[r2SCAN] Ir₅Si₄ [P2₁/m]: compression modulus = 246 GPa
[r2SCAN] Hf8N [P2/m]: compression modulus = 127 GPa
[r2SCAN] Zr₆B₄AsN₃ [P6̄m2]: compression modulus = 222 GPa
[r2SCAN] IrBi2 [P31m]: compression modulus = 43 GPa
[r2SCAN] Ba5O(PO4)3 [P63/m]: compression modulus = 69 GPa
[r2SCAN] Mg₃Pt₅B [P6̄2m]: compression modulus = 160 GPa
[r2SCAN] Tl₂Ti₂O₇ [Fd3̄m]: compression modulus = 181 GPa
[r2SCAN+rVV10] Bi12NbO20 [I23]: compression modulus = 60 GPa
[PBEsol] Mo₂Si [P4/nmm]: compression modulus = 252 GPa
[r2SCAN+rVV10] CsBa₃O(N₃)₂F₃ [C2/m]: compression modulus = 36 GPa
[r2SCAN+rVV10] Nb₃V [Fm3̄m]: compression modulus = 160 GPa
[r2SCAN] Al₂BiSb [Pmc2₁]: compression modulus = 50 GPa
[r2SCAN] HfZr₃O [Pm3̄m]: compression modulus = 135 GPa
[r2SCAN] Ba2Ac3AsS4 [I4/mmm]: compression modulus = 60 GPa
[r2SCAN+rVV10] La4ThSe4S4 [I-4]: compression modulus = 62 GPa
[r2SCAN+rVV10] ZnGaGeAs₃ [C222₁]: compression modulus = 73 GPa
[r2SCAN] LiPt₃Cu [P3m1]: compression modulus = 176 GPa
[r2SCAN] TlSc₃S₅ [P2₁/m]: compression modulus = 44 GPa
[r2SCAN] SrThB4C2 [R-3m]: compression modulus = 132 GPa
[r2SCAN+rVV10] MgInAsTe [R3m]: compression modulus = 48 GPa
[r2SCAN] Ni₂AlGe [P2₁]: compression modulus = 169 GPa
[r2SCAN] Mg2Pa2O7 [Fd-3m]: compression modulus = 163 GPa
[r2SCAN] CrTaO₄ (chromium tantalate) [Pbcn]: compression modulus = 255 GPa [experiment: CrTaO4 (alloy, P42/mnm): bulk modulus = 181 GPa]
[r2SCAN] ZrTa₂C [Cmmm]: compression modulus = 188 GPa